{"formula": "Cr", "sg": "I-43m", "xc": "PET-OMat-S (machine-learned potential)", "volume [Å³ per atom]": 11.8, "measured": "Cr (Im-3m): volume = 11.99 Å³/atom (diffraction)"}
{"formula": "PbAg3P7", "sg": "P2_1/m", "xc": "r2SCAN", "formation energy [eV per atom]": -0.06}
{"formula": "ordered In0.75Ga0.25P", "sg": "P-43m", "xc": "r2SCAN", "computed smallest direct gap [eV]": 1.203, "measured": "In0.75Ga0.25P (P63mc): band gap = 1.6 eV (nanostructure, 10 K, photoluminescence assigned to band-to-band emission)"}
{"formula": "PtPbSeTe", "sg": "P4/mmm", "xc": "PBEsol", "formation energy [eV per atom]": -0.07}
{"formula": "AgLiO", "sg": "P-42m", "xc": "PBE", "volume [Å³ per atom]": 15.0}
{"formula": "SnNa2Cl6", "sg": "Fm-3m", "xc": "PBE", "lowest optical phonon at the zone centre (negative if imaginary) [cm⁻¹]": -80.21, "mean electronic relative permittivity": 2.846, "long-wavelength refractive index (mean over directions)": 1.687, "birefringence (extraordinary less ordinary index)": 0.000}
{"formula": "PdNi2", "sg": "Immm", "xc": "PBEsol", "remark": "without LO-TO splitting", "highest zone-center phonon [cm⁻¹]": 241}
{"formula": "CoMn3", "sg": "P4/mmm", "case": "biaxial ε_∥ = +2%, (001) plane", "xc": "PBE", "remark": "doubtful", "lattice constant a [Å]": 4.134, "lattice constant c [Å]": 2.801, "density [g/cm³]": 7.761, "mean distance to the nearest neighbour [Å]": 2.497, "shortest distance from Mn to its first shell of neighbours [Å]": 2.497, "longest distance from Mn to its first shell of neighbours [Å]": 2.497}
{"formula": "ordered Cd0.2Zn0.8S", "sg": "R3m", "xc": "PBE", "hole mass (harmonic mean over directions) [m_e]": 0.566}
{"formula": "SiC3O8", "sg": "C2", "xc": "LDA", "remark": "doubtful: it includes the strain energy of another functional's geometry", "formation energy [eV per atom]": -1.59}
{"formula": "fluorite-type CoSi2", "case": "external pressure of 6 GPa", "xc": "PBEsol", "density of states within about 0.2 eV of the Fermi level [states/eV per atom]": 0.331, "mean Fermi velocity [10⁵ m/s]": 7.620}
{"formula": "ZrSrO3", "sg": "P4/mbm", "xc": "MACE-MPA-0 (machine-learned potential)", "volume [Å³ per atom]": 14.4, "measured": "ZrSrO3 (Pnma): volume = 13.79 Å³/atom (diffraction)"}